Benchmark for AlC4N2H4Br3 (C2/c)

Volume
- calculated, r2SCAN+rVV10: 15.03 Å³/atom
- calculated, r2SCAN+D4: 15.35 Å³/atom
- experiment: 15.39 Å³/atom (123 K, diffraction)